[r2SCAN] HfZn (space group P4/mmm, #123), on the lattice of TiZn: room-temperature resistivity = 13.9 micro-ohm cm
[PBEsol] NiPt (space group R-3m, #166): net magnetization = 0.49 μB per atom; vs experiment: Ni0.5Pt0.5 (alloy, Fm-3m): saturation moment per atom 0.22 μB (average moment per atom)
[HSEsol] Ga2La3 (space group I4/mmm, #139), +3% biaxial strain in the (001) plane, other dimensions held (remark: without LO-TO splitting): highest optical phonon frequency at Γ = 114 cm^-1
[HISS] CdCuS3Sc (space group Cm, #8): calculated lowest direct bandgap = 3.062 eV
[r2SCAN] Ca2AuBi (space group Fm-3m), -2.25% biaxial strain in the (001) plane: lowest ω_opt(Γ) (< 0 if imaginary) = 33.94 cm^-1
[PBEsol] Cl4RbSTa (space group C2, #5) (remark: without LO-TO splitting): highest optical phonon frequency at Γ = 464 cm^-1
[PBEsol] SnGe4 (space group R3m), -1.6% uniaxial strain along [0001] (remark: without LO-TO splitting): highest optical phonon frequency at Γ = 276 cm^-1
[r2SCAN+SOC] FeGe3La (space group I4mm, #107), -0.75% biaxial strain in the (001) plane: V/N = 18.6 Å³ per atom; vs experiment: unstrained FeGe3La (I4mm): volume 19.01 Å³/atom (295 K, diffraction)